Calculated properties

orthorhombic Pd2Dy2Ge3 (space group Cmcm)
functional: r2SCAN
theoretical density: 9.44 g/cm3
energy relative to competing phases: -1 meV per atom
DOS(E_F): 0.43 per eV per atom

triclinic RuAu8Cs8I15Br8 (space group P1)
functional: r²SCAN+rVV10
remark: the magnetic order is undecided
maximum on-site magnetic moment: 2.66 Bohr magnetons
J_s: 0.03 T
magnitude of the spin polarisation of the Fermi-level density of states: 15 %
energetic preference for ferromagnetism over the lowest-lying alternative ordering: 0.0 meV per magnetic atom

HfMoN2 (space group Pnma)
functional: HSE06
theoretical density: 11.72 g/cm3
energy relative to competing phases: -1 meV per atom

triclinic Be8VSi7As12P4 (space group P1)
functional: r²SCANh
calculated electronic band gap: 1.13 eV

tetragonal SnPd5P (space group P4/mmm), (001)-oriented surface, sites: 1
functional: RPA, on RPBE's structures
OH adsorption energy E_ads calculated within the random-phase approximation (RPA): 0.06 eV

rhombohedral ordered DySe0.5S0.5 (space group R3m)
functional: r2SCAN
average volume per atom: 22.4 A^3/atom

tetragonal ordered Mg0.5Hg0.5SiP2 (space group I-4)
functional: r²SCANh
calculated electronic band gap: 2.27 eV

tetragonal Mg2NF (space group I4_1/amd)
functional: r2SCAN
calculated electronic band gap: 2.94 eV

tetragonal BiZrSc (space group I4/mmm)
functional: r²SCAN+rVV10
average volume per atom: 24.0 A^3/atom

ilmenite-type TiCdO3
functional: derived from a search for surface states (r²SCAN)
remark: may differ on a face or cut of like energy
semi-local surface gap normalised to the bulk value, E_g,surf/E_g,bulk: 99 %

rhombohedral HfSrO3 (space group R-3)
functional: an estimate of Ce³⁺'s light (PBEsol ΔSCF and a learned potential's force constants)
estimated Ce³⁺ Stokes shift: 0.33 eV
predicted full width at half maximum of each of the two Ce³⁺ emission sub-bands at 300 K: 228 meV

tetragonal Co4ZrSc5 (space group P4/mmm)
functional: r2SCAN
bulk modulus B_0: 86 GPa

cubic Zn2Mo3N (space group P4_132)
functional: r²SCAN+rVV10
average volume per atom: 12.9 A^3/atom

monoclinic ZrPbO4 (space group P2/c), (010)-oriented surface, on: cation
functional: r2SCAN
H2O adsorption energy at a metal or metalloid cation site: -0.97 eV
NH3 adsorption energy at a metal or metalloid cation site: -1.07 eV
H2O adsorption energy minus NH3 adsorption energy on a metal/metalloid cation: 0.09 eV

Ba3SiO5 (space group I4/mcm), (101) surface
functional: r²SCAN+rVV10
remark: about 2.0 eV less on a face of like energy
electron affinity (semilocal DFT): 0.51 eV
depth of the valence band maximum below the vacuum level in semilocal DFT: 4.44 eV

cubic ZnZr (space group Pm-3m), (100)-oriented surface
functional: RPBE
remark: on the Zr side of (100), with the saddle 0.40 eV below the gas
RPBE activation energy for NH3 dissociation from the gas phase: 0.00 eV